[r2SCAN+SOC] Y3Bi2S (space group P-3m1): electronic density of states near the Fermi level (within about 0.4 eV) = 0.321 states/eV per atom
[AM05] tetragonal F4LiY, Hf atom occupying an Y lattice site (Hf_Y), substitution level 1/4: calculated largest E_g near the Fermi energy = 7.087 eV, calculated energy of the lowest unoccupied state relative to the highest occupied state = 0.656 eV; vs observed: undoped F4LiY (scheelite, I41/a): band gap = 10.3 eV (single crystal)
[hybrid DFT (HSE06)] (0001)-oriented Hg3Y surface (space group P6_3/mmc), 9.7-Å-thick slab: calculated bandgap energy = 0.0 eV; vs observed: bulk Hg3Y (P63/mmc): band gap = 0 eV (a metal, no gap)
[vdW-DF3-opt1] Ti2SnS4Te2 (space group Cm): average volume per atom = 24 Å³ per atom
[DFT (PBEsol)] Co2Ni2Ru3 (space group R-3m): polycrystalline transverse sound velocity = 3.699 km s⁻¹, Debye temperature Θ_D from the average sound velocity = 538.3 K
[vdW-DF2] (110)-oriented rutile O2V surface, 9.6-Å-thick slab: electronic density of states near the Fermi level (within about 0.2 eV) = 0.379 states/eV per atom, spin polarization ratio near the Fermi energy = 99.70 %, maximum local spin moment = 1.562 μB
[hybrid DFT (HSE06)] Mg3O8V2 (space group Cmce), Co atom occupying a vanadium lattice site (Co_V), substitution level 1/4: lattice constant a = 6.039 Å, unit-cell parameter b = 11.38 Å, c-axis length = 8.262 Å, mean distance between the dopant and its 4 nearest neighbours = 1.683 Å, ΔV_atom/V_atom = -0.754 %
[Hartree-Fock] Sn3Ge4SeTe6 (space group Cm): calculated largest E_g near the Fermi energy = 3.385 eV, calculated energy of the lowest unoccupied state relative to the highest occupied state = 3.385 eV